compound & space group & system & experimental value & theory & remark & result \\
\hline
PtTe$_{7}$Se$_{32}$ & #1 & - & - & r²SCAN+rVV10 & - & formation energy per atom 0.08 eV atom⁻¹ \\
LiHgAsO$_{4}$ & #82 & - & - & r2SCAN meta-GGA & - & average volume per atom 14.7 Å³ per atom \\
Ca2V2O7 & P-1 & - & - & the study of doping limits (r²SCAN, against HSE06's band edges) & - & lowest Fermi level attainable by p-type doping, referenced to the VBM 1.73 eV \\
BaNd2CoO5 & Immm & - & - & HSE06 hybrid DFT & 4f levels left out & theoretical VBM–CBM gap 2.98 eV \\
NaCl-type TaS & - & - & - & r2SCAN meta-GGA & - & magnetic moment 0.00 μB per atom \\
epsilon-Cu$_{15}$Si$_{4}$ (111) surface & - & - & - & r2SCAN meta-GGA & - & r2SCAN molecular adsorption energy of CO$_{2}$ -0.20 eV \\
ordered CdTe$_{0.5}$Se$_{0.5}$ & #115 & - & - & r2SCAN meta-GGA & - & shear elastic modulus 14 GPa; E 39 GPa \\
Cs$_{2}$Bi$_{4}$Se$_{7}$ & #11 & - & - & r2SCAN meta-GGA & - & density 6.22 g/cm3; formation energy with respect to competing phases -5 meV per atom; cohesive energy 2.92 eV atom⁻¹ \\
Pt3Be2 & P-3m1 & (0001) surface & - & the study of adsorption in HSE06 (starting from r²SCAN's structures) & - & E$_{ads}$(H) from HSE06 -0.47 eV; energy of adsorption of CO from the Heyd–Scuseria–Ernzerhof (HSE06) functional -1.51 eV; HSE06 adsorption energy difference E$_{ads}$(H) − E$_{ads}$(CO) 1.04 eV \\
Gd2O2(CO3) & Cmcm & - & - & PBEsol, at the ground state's structure & - & estimated energy of the trivalent cerium 5d state below the bottom of the conduction band 0.53 eV \\
La$_{16}$Bi$_{16}$O$_{47}$S & #1 & - & - & B3LYP & - & average volume per atom 20.4 Å³ per atom \\
rutile TaO$_{2}$ & #136 & - & density 10 g/cm³ (tetragonal, 298 K) & r2SCAN meta-GGA & - & density 10.06 g/cm3; formation energy with respect to competing phases 82 meV per atom; cohesive energy 7.32 eV atom⁻¹; DOS at the Fermi level 0.37 per eV per atom \\
As$_{2}$O$_{3}$ & #4 & - & As2O3 (P21/c): bulk modulus 21 GPa (synchrotron powder diffraction in helium to 30 GPa) & r²SCAN+D4 & - & K$_{0}$ 19 GPa \\
TbP$_{3}$S$_{6}$ & #11 & - & - & r²SCAN+rVV10 & - & formation energy per atom -0.61 eV atom⁻¹ \\
A15 Cr & - & dilute Ge solute & - & r2SCAN meta-GGA & - & misfit volume of substitutional germanium on the chromium sublattice 1.5 Å3 \\
Tl2Sr3O6 & Pbam & (010) surface & - & r2SCAN meta-GGA & with the H2O split & H$_{2}$O adsorption energy at a metal or metalloid cation site -1.41 eV; E$_{ads}$(CO) − E$_{ads}$(H$_{2}$O) on a metal or metalloid ion 1.07 eV \\
AgAl$_{8}$ (100) surface & #139 & - & - & r2SCAN meta-GGA & - & γ$_{surf}$ 1.01 J m-2 \\
YGaS$_{3}$ & #63 & - & - & r²SCAN+rVV10 & - & formation energy per atom -1.58 eV atom⁻¹ \\
Rh$_{6}$CuGa$_{5}$ (110) surface & #65 & - & - & r2SCAN meta-GGA & - & E$_{vac}$ − E$_{F}$ 4.44 eV \\
Hg$_{2}$Sb$_{2}$O$_{7}$ & #227 & - & - & GGA-PBEsol & - & K$_{0}$ 164 GPa \\
Sc4PdTe & Pnma & - & - & r2SCAN meta-GGA & the magnetic order is undecided & max. atomic moment 0.19 μB; μ$_{0M}$ 0.00 T; absolute value of the spin polarization at E$_{F}$ 0.00 %; E(lowest non-FM order) − E(FM) -1 meV per magnetic atom \\
Ta$_{4}$SiTe$_{4}$ & #55 & - & - & r2SCAN meta-GGA & - & formation energy per atom -0.60 eV atom⁻¹ \\
stannite ZnCu$_{2}$GeS$_{4}$ & - & - & band gap 2.25 eV (stannite, 300 K, direct) & HSE06 hybrid DFT & - & theoretical minimum direct band gap 1.68 eV; theoretical E$_{g}$ (with SOC) 1.67 eV \\
La$_{2}$Pd$_{2}$Ge (31$\bar{1}$) surface & #15 & - & - & r2SCAN meta-GGA & - & γ$_{surf}$ 0.97 J m-2 \\
Mg27PoSe26 & Fm-3m & (100) surface & - & r2SCAN meta-GGA & - & γ$_{surf}$ 0.36 J m-2 \\
Fe$_{2}$Ni$_{5}$Ga (112) surface & #123 & - & - & r2SCAN meta-GGA & on (112), next to Fe and Ni & r2SCAN energy of H$_{2}$O fragments coadsorbed on neighboring sites -1.29 eV \\
Co$_{6}$AlSi (112) surface & #123 & - & - & r2SCAN meta-GGA & - & γ$_{surf}$ 2.14 J m-2 \\
Cu$_{16}$Zn$_{8}$Ge$_{8}$OS$_{31}$ (010) surface & #8 & - & - & r2SCAN meta-GGA & may be polar & γ$_{surf}$ 0.59 J m-2 \\
Zr2C & P-3m1 & (01-11) surface & - & r2SCAN meta-GGA & - & γ$_{surf}$ 1.87 J m-2 \\
YGaTeO$_{6}$ & #163 & - & - & r2SCAN meta-GGA & - & shear elastic modulus 78 GPa; E 202 GPa \\
ZrP$_{2}$ & #62 & - & volume 16.69 Å³/atom (diffraction) & r2SCAN meta-GGA & - & average volume per atom 16.8 Å³ per atom \\
Rb$_{3}$LaSb$_{2}$O$_{6}$ & #164 & - & - & r2SCAN meta-GGA & - & density 4.74 g/cm3; formation energy with respect to competing phases -57 meV per atom; cohesive energy 4.50 eV atom⁻¹ \\